DFT results

* TaTiGeSi3 (space group C2): PBEsol volume per atom 14.4 Å³/atom
* alpha-CsCl (space group Pm-3m): LDA volume per atom 31.1 Å³/atom; vs experiment: volume 34.84 Å³/atom (diffraction)
* cubic antiperovskite SnCa3O, +2.25% uniaxial deformation along [001]: RPBE+D3 volume per atom 23.3 Å³/atom; vs experiment: unstrained SnCa3O (Pm-3m): volume 22.59 Å³/atom (diffraction)
* ordered Sb2Te1.5Se1.5 (space group Cm), (001) biaxial strain, ε = -1.5%: PET-OMAD-S (machine-learned potential) volume per atom 28.5 Å³/atom
* Cd2MgS3 (space group P3m1): LDA volume per atom 23.8 Å³/atom
* Al4Ba (space group I4/mmm), (001) biaxial strain, ε = +4.5%: PBE volume per atom 25.0 Å³/atom
* Ru4Ag2PtNi (space group P4/mmm): PET-OMat-S (machine-learned potential) volume per atom 14.8 Å³/atom
* CrAgS2 (space group R3m), (0001) biaxial strain, ε = +2%: PBEsol volume per atom 17.9 Å³/atom; vs experiment: unstrained CrAgS2 (R3m): volume 17.93 Å³/atom (4 K, diffraction)
* wurtzite CdO (space group P63mc): PBE+SOC volume per atom 17.0 Å³/atom; vs experiment: CdO (Fm-3m): volume 12.94 Å³/atom (diffraction)
* ordered Mg0.4Zn0.6O (space group Imm2), (010) biaxial strain, ε = +1%: rigid-ion Morse (force field) volume per atom 12.0 Å³/atom
* AlB7N8 (space group Pmm2): rev-vdW-DF2 volume per atom 9.4 Å³/atom
* In (space group Pm-3m): PBEsol volume per atom 27.5 Å³/atom; vs experiment: In (I4/mmm): volume 26.14 Å³/atom (diffraction)
* wurtzite MgTe (space group P63mc): PET-OMAD-S (machine-learned potential) volume per atom 33.3 Å³/atom; vs experiment: volume 33.00 Å³/atom (diffraction)
* Ga3In2NAs4 (space group R3m): SevenNet-l3i5+D3(BJ) (machine-learned potential) volume per atom 22.5 Å³/atom
* alpha-quartz SiO2 (space group P3221), -0.5% biaxial strain in the (0001) plane: LDA volume per atom 12.2 Å³/atom; vs experiment: unstrained SiO2 (P3221): volume 12.56 Å³/atom (298 K, diffraction)
* Zn5S4Se (space group Imm2): PBEsol volume per atom 19.8 Å³/atom
* Mo10Ge3Si3 (space group Fmm2): PET-OMat-S (machine-learned potential) volume per atom 14.9 Å³/atom
* InBSb2 (space group P3m1): PET-OMat-S (machine-learned potential) volume per atom 25.8 Å³/atom
* CuAu-ordered GaP0.5As0.5, (001) biaxial strain, ε = +1.6%: PBE+D3 volume per atom 22.4 Å³/atom
* TaSSe (space group P-6m2): PBE+D3(BJ) volume per atom 20.1 Å³/atom
* FeMnCs2S4 (space group Imm2), (001) biaxial strain, ε = -2%: PET-OMat-S (machine-learned potential) (remark: not the ground state) volume per atom 28.5 Å³/atom
* Si2CGe (space group P3m1), under 4 GPa pressure: PET-MAD-S 1.6 (machine-learned potential) volume per atom 14.6 Å³/atom
* ZrSnS4 (space group P-4m2): PET-OMat-S (machine-learned potential) volume per atom 22.1 Å³/atom
* zircon VLuO4: PET-OMat-S (machine-learned potential) volume per atom 13.1 Å³/atom; vs experiment: volume 12.80 Å³/atom (298 K, diffraction)
* alpha-GeSe (space group Pnma), +0.75% uniaxial deformation along [001]: r2SCAN+rVV10 volume per atom 23.8 Å³/atom; vs experiment: unstrained GeSe (Pnma): volume 22.57 Å³/atom (diffraction)
* NbAlPb2O6 (space group P4/mmm), (100) biaxial strain, ε = +2%: PBE volume per atom 12.9 Å³/atom
* Ni2Pt3Fe (space group P2/m), (001) biaxial strain, ε = +1.6%: PET-OMat-S (machine-learned potential) volume per atom 13.7 Å³/atom
* BAl3N4 (space group P-43m): LAK volume per atom 9.3 Å³/atom
* Na2Si2O5 (space group P4/mmm): PBE volume per atom 10.0 Å³/atom; vs experiment: Na2Si2O5 (P21/c): volume 12.80 Å³/atom (diffraction)
* Pt: rev-vdW-DF2 volume per atom 15.5 Å³/atom; vs experiment: volume 15.08 Å³/atom (diffraction)
* Ti2TaHf3N6 (space group C2/m): PBEsol volume per atom 10.6 Å³/atom
* ZrCo6Ge3Si3 (space group P-6m2): PBEsol volume per atom 12.3 Å³/atom